DFT results

compound & space group & functional & result & experiment \\
\hline
Li$_2$UMo$_2$O$_{10}$ & P-1 & r2SCAN & calculated band gap 2.81 eV & - \\
KNiBr$_3$ & I4/mcm & r²SCAN+rVV10 fit to orders, mean field & mean-field Néel temperature by the fit to orders 769 K & - \\
YbAu & Pm-3m & r2SCAN & volume 22.6 Å³/atom & volume = 22.62 Å³/atom (diffraction) \\
Na$_7$LiO$_4$ & P-43m & r2SCAN & net magnetic moment 0.00 μB/atom & - \\
V$_6$WOs & P4/mmm & r2SCAN & shear modulus 65.5 GPa; Young's modulus 180 GPa & - \\
KFe$_3$S$_6$ & I4/mcm & r2SCAN & volume 26.2 Å³/atom & - \\
PbLuAgS3 & Cmcm & rev-vdW-DF2 & volume 22.0 Å³/atom & - \\
KSbF6 & R-3 & r2SCAN & density 3.12 g/cm³; cohesive energy 3.84 eV/atom & KSbF6 (cubic, Ia-3): density = 3.457 g/cm³ \\
LaPtSi2 & Cmcm & r2SCAN & density 8.23 g/cm³; energy above competing phases -23 meV/atom; cohesive energy 5.84 eV/atom; states at Fermi level 0.33 per eV per atom & - \\
thiospinel CuNi$_2$S$_4$ & - & r²SCAN+rVV10 & volume 15.3 Å³/atom & - \\
Gd$_4$ZnAl & I422 & PBE & largest atomic moment 7.40 μB; magnetisation 2.28 T; size of the spin polarisation at Fermi level 14 %; lead of parallel spins over the best other order 42 meV per magnetic atom & - \\
CaLuPd$_6$Ge & R3m & r2SCAN & formation energy -0.76 eV/atom & - \\
MgCO$_3$ (magnesium carbonate) & P2$_1$3 & HSE06 & calculated least direct gap 6.78 eV & - \\
La$_2$NbReN$_6$ & P2$_1$ & r²SCAN+rVV10 & density 8.15 g/cm³; energy above competing phases -17 meV/atom; cohesive energy 6.43 eV/atom & - \\
BaHgTe$_2$ & Pnma & HSE06 & calculated band gap 1.50 eV & - \\
Ta$_5$WC$_3$ & P31m & PBE & formation energy -0.52 eV/atom & - \\